{"compound": "1T-PtS2", "space_group": "P-3m1", "method": "HSE06+D3", "average volume per atom [Å³/atom]": 18, "measured": "volume = 18.26 Å³/atom (diffraction)"}
{"compound": "Pd2La2PAsO2", "space_group": "P4mm", "method": "DFT (r2SCAN)", "average volume per atom [Å³/atom]": 18}
{"compound": "Nb3TiC2N2", "space_group": "I4/mmm", "method": "DFT (r2SCAN)", "average volume per atom [Å³/atom]": 11}
{"compound": "Cd3Mg2Te5", "space_group": "I-4m2", "method": "DFT (r2SCAN)", "average volume per atom [Å³/atom]": 35}
{"compound": "GaGeSe", "space_group": "C2/m", "method": "DFT-LDA", "average volume per atom [Å³/atom]": 23}
{"compound": "Na2K2SeTe", "space_group": "P4mm", "method": "mBEEF", "average volume per atom [Å³/atom]": 32}
{"compound": "Co4NbTi2Ge4", "space_group": "Immm", "method": "DFT (PBEsol)", "average volume per atom [Å³/atom]": 13}
{"compound": "Hg2U", "space_group": "P6/mmm", "method": "DFT-LDA", "average volume per atom [Å³/atom]": 21, "measured": "volume = 23.00 Å³/atom (diffraction)"}
{"compound": "AuAsTe", "space_group": "P21/c", "method": "TM", "average volume per atom [Å³/atom]": 25}
{"compound": "Ge5S6", "space_group": "C2/m", "method": "PET-OMat-S (machine-learned potential)", "average volume per atom [Å³/atom]": 21}
{"compound": "TaRh8", "space_group": "I4/mmm", "method": "PET-OMat-S (machine-learned potential)", "average volume per atom [Å³/atom]": 14}
{"compound": "Ir8Fe3", "space_group": "C2/m", "method": "PET-OMat-S (machine-learned potential)", "average volume per atom [Å³/atom]": 13}
{"compound": "AgLaO2", "space_group": "R-3m", "method": "DFT (PBEsol)", "average volume per atom [Å³/atom]": 19}
{"compound": "PtNiZr4Ge2Si2", "space_group": "Cm", "method": "hybrid DFT (HSE06)", "average volume per atom [Å³/atom]": 17}
{"compound": "Zn2Hg2STe3", "space_group": "P1", "method": "DFT (r2SCAN)", "average volume per atom [Å³/atom]": 30}
{"compound": "HgCd3Sn4S8", "space_group": "P-3m1", "method": "PET-OMat-S (machine-learned potential)", "average volume per atom [Å³/atom]": 28}
{"compound": "Ag3CoZr4", "space_group": "P4/mmm", "method": "MACE-MPA-0 (machine-learned potential)", "average volume per atom [Å³/atom]": 19}
{"compound": "Co3Rh3Ir3V2Ta", "space_group": "P-1", "method": "SevenNet-l3i5 (machine-learned potential)", "average volume per atom [Å³/atom]": 14}
{"compound": "zinc-blende magnesium selenide", "method": "hybrid DFT (HSE06)", "average volume per atom [Å³/atom]": 26}
{"compound": "CdMg2Ir4Si", "space_group": "Fmm2", "method": "HSE12s", "average volume per atom [Å³/atom]": 14}
{"compound": "CuNi6Ir", "space_group": "Fmmm", "method": "MACE-MPA-0 (machine-learned potential)", "average volume per atom [Å³/atom]": 12}
{"compound": "Ta2TiSi2", "space_group": "P4/mbm", "method": "DFT (r2SCAN)", "average volume per atom [Å³/atom]": 15}
{"compound": "AlAu8", "space_group": "C2/m", "method": "EAM (force field)", "average volume per atom [Å³/atom]": 17}
{"compound": "InAlPt2Ta2", "space_group": "P-4m2", "method": "r²SCAN+SOC", "average volume per atom [Å³/atom]": 19}